SrLa2TaO6 [R-3] was studied in SevenNet-l3i5 (machine-learned potential), where its arithmetic mean of the Voigt and Reuss shear moduli equals 31.00 GPa, its Hill-averaged Young's modulus equals 82.30 GPa, its C11 equals 159.2 GPa, its C12 equals 78.99 GPa, its C13 equals 47.33 GPa and its C33 equals 91.98 GPa.
orthorhombic molybdenum triselenide (MoSe3) [Cmcm] was studied in LDA, where its density of states within about 0.2 eV of the Fermi energy equals 0.513 states/eV per atom.
monoclinic benzene (C6H6) (at 3 GPa) was studied in HSE06+D3 (remark: doubtful), where its orientationally averaged effective hole mass (harmonic average) equals 1.880 m₀.
rhombohedral Ba2CaB6O12 [R-3] was studied in PBEsol, where its theoretical electronic band gap equals 5.01 eV. Experiment gives Ba2CaB6O12 (R-3) an optical gap of 6.97 eV (single crystal, UV transmission cutoff).